Simulation summary

formula; space group; theory; atomic volume [A^3/atom]; observed
Fe3(PO4)2(OH)3; Pbcn; r2SCAN+U; 10; volume 9.81 Å³/atom (diffraction)
SrPb2MnBr8; P2/m; r2SCAN+U+rVV10; 34; -
SrIrCu3; Cmcm; r2SCAN; 17; -
Ta2ZnC; P63/mmc; r2SCAN; 14; -
Ca2W2N5; C2/m; r2SCAN; 15; -
Li2LaCeF8; I-4; r2SCAN+U; 14; -
Li6MnS4; P42/nmc; r2SCAN; 17; -
Mg2Au8Sb; C2/m; r2SCAN; 18; -
Tm3Pt4; R-3; r2SCAN; 20; -
NpIn7; Fm-3m; r2SCAN; 26; -
RbLiFe2Cl8; C2/m; r2SCAN+U+rVV10; 27; -
HfNb2Pd5Pt4; I4/mmm; r2SCAN; 16; -
ordered LaMg0.2Zn0.8; P4/mmm; r2SCAN; 27; -
Ba2ZrTiN4; P4mm; r2SCAN; 17; -
CaPd2Zn5; Immm; r2SCAN; 17; -
C10H18Cl4CoN2O2; P-1; r2SCAN+rVV10; 10; -
Sr2AlSbSe5; Cmc21; r2SCAN+rVV10; 27; -
CaHoCuSe3; Cmcm; r2SCAN; 23; -
MgRhIrIn; F-43m; r2SCAN; 16; -
Pd2PtZn3; P4/mmm; r2SCAN; 14; -
SnAtCl; Pnma; r2SCAN+rVV10; 33; -
K2MgHfSe4; P2/m; r2SCAN+rVV10; 26; -
Ni15In4Si; P4/mmm; r2SCAN; 12; -
MgTa4Ru5; P4/mmm; r2SCAN; 16; -